When N substituting for O (site 3 of 4) in SnSiO4 [Pc] (6.25% N) is calculated with PBEsol, the net spin moment of the cell is 1 μB and the largest spin moment on one atom is 0.568 μB.
When Pt4Te7S [P3m1] is calculated with r²SCAN+D3(BJ)-ATM+SOC (remark: doubtful: it includes the strain energy of another functional's geometry), the energy of mixing from PtS2 and PtTe2 in the P-3m1 structure is 27.44 meV/atom.
We ran SevenNet-l3i5 (machine-learned potential) on Hf2N2S [P63/mmc] and found that its bulk modulus is 166 GPa.
We ran PBE on the (001) surface of β-TaNO [P21/c] (5.2 Å film) and found that its theoretical smallest direct gap is 1.887 eV. Experimentally, bulk TaNO (P21/c) has a smallest direct gap of 2.67 eV (powder, optical).
When Ga6P2NAs3 [P31m, #157] is calculated with r2SCAN, the energy of mixing from Ga2PAs and Ga2NAs in the P3m1 structure is -26.69 meV/atom.
When ilmenite NbLiO3 is calculated with HSE06@PBE, the theoretical widest gap near the Fermi level is 5.916 eV and the theoretical gap between filled and empty levels is 5.916 eV. Measurements on NbLiO3 (R3c) find a band gap of 4.0 eV (approximate value).
We ran HSEsol on the 2H-SiC(10-10) surface [P63mc, #186] (5.4 Å slab, dangling bonds saturated with H) and found that its electron affinity is 1.34 eV.
When the (11-20) surface of Zn2SSe [P3m1] (5.9 Å film) is calculated with HSE06@PBE, the electron affinity is 3.34 eV.
When a sheet of PbSn3O4 is calculated with HSE06 (remark: doubtful), the electron affinity is 1.63 eV.
When the MoW4(0001) surface [R-3m, #166] (4.5 Å thin film) is calculated with PBEsol, the density of states within about 0.2 eV of the Fermi level is 0.704 states/eV per atom.
We ran PBEsol on Hg2Mg2Se3S [Fmm2, #42] and found that its mean electron effective mass is 0.09 m_e.
We ran r2SCAN on a neutral Al vacancy (next to 8 Al, 3 Nb and 1 Ta) in TaNbAl6 [C2/m] (24-atom cell, from the pure elements) (remark: doubtful: it includes the strain energy of another functional's geometry) and found that its formation energy is 3.00 eV.
When the (010) surface of MgCdZn2S4 [Cm] (7.8 Å film) is calculated with PBEsol, the electron affinity is 3.73 eV.
When a neutral Sb vacancy (site 2 of 2) in PbSb4Te7 [P-3m1] (36-atom cell, from the pure elements) is calculated with PBEsol (remark: doubtful: it includes the strain energy of another functional's geometry), the formation energy is 2.17 eV.
When CSi3 [P3m1, #156] is calculated with MACE-MPA-0 (machine-learned potential), the formation energy is 0.25 eV/atom.
We ran HSE06 on GeP [C2/m, #12] and found that its theoretical smallest direct gap is 0.918 eV. Experimentally, it has a band gap of 0.9 eV.
We ran PBE on the hexagonal WSi2(0001) surface (8.8 Å thin film) and found that its work function is 4.27 eV. When WSi2 (I4/mmm) is measured, the work function is 4.7 eV (approximate mid-value of reported values).
We ran SCAN on WMoO6 [Pm] (remark: doubtful: it includes the strain energy of another functional's geometry) and found that its formation energy is -2.15 eV/atom.
When ZrTiN2 [P-6m2] is calculated with PBE, the density of states within about 0.2 eV of the Fermi level is 0.269 states/eV per atom.
We ran MACE-MPA-0 (machine-learned potential) on a neutral Ta(P) center in TaP2 [I4/mmm, #139] (in the phosphorus-rich limit, using a cell of 27 atoms) and found that its formation energy is 2.14 eV.
When the (110) surface of zinc-blende GaAs [F-43m] (10.0 Å film) is calculated with PBE (remark: doubtful: it includes the strain energy of another functional's geometry), the surface energy is 0.57 J/m2. In experiments on the (110) surface of GaAs (F-43m), the surface energy is 0.73 J/m² (single crystal, (110) face, indentation bend fracture).
When a neutral v(Au) center in MnAu [Pm-3m, #221] (in the gold-rich limit, using a cell of 32 atoms) is calculated with SevenNet-l3i5 (machine-learned potential), the formation energy is 0.89 eV.
When a neutral As(Sb) center in Mn2Cu2AsSb [P4mm, #99] (24-atom simulation cell, with respect to the elemental phases) is calculated with PBEsol, the formation energy is -0.66 eV.
We ran PBE on a B(Si) center in Si4Ge3C [P-43m, #215] (substitution level 1/16) and found that its substitution energy is 0.84 eV.
We ran PBEsol on Al2GaP2As [Cm, #8] and found that its static dielectric constant is 11.7.
When beta-brass (CuZn) [Pm-3m] is calculated with PBE+D3(BJ), the density of states within about 0.2 eV of the Fermi level is 0.242 states/eV per atom and the mean Fermi velocity is 13.61 10⁵ m/s.
We ran r²SCAN+rVV10 on a neutral H(i) center in GeC2Si5 [Amm2, #38] (32-atom supercell) and found that its density of states within about 0.4 eV of the Fermi level is 0.164 states/eV per atom.
We ran PBEsol on the Ti2Zr(10-10) surface [P6/mmm, #191] (4.0 Å thin film) and found that its surface energy is 2.21 J/m2.
We ran PBE on K3SbO4 [P2/c, #13] (remark: doubtful: it includes the strain energy of another functional's geometry) and found that its formation energy is -1.43 eV/atom.
When a neutral Sn(Ge) center (next to 3 Si and 1 Sn) in SnSi7Ge8 [I-4m2, #119] (32-atom simulation cell, with respect to the elemental phases) is calculated with r2SCAN, the formation energy is 0.70 eV.
When the Ni2CoSi6(11-20) surface [P-3m1, #164] (7.5 Å thin film) is calculated with PBEsol, the work function is 4.94 eV.
When the (11-20) surface of In4GaP5 [R3m] (8.3 Å film) is calculated with PBE, the electron affinity is 3.97 eV.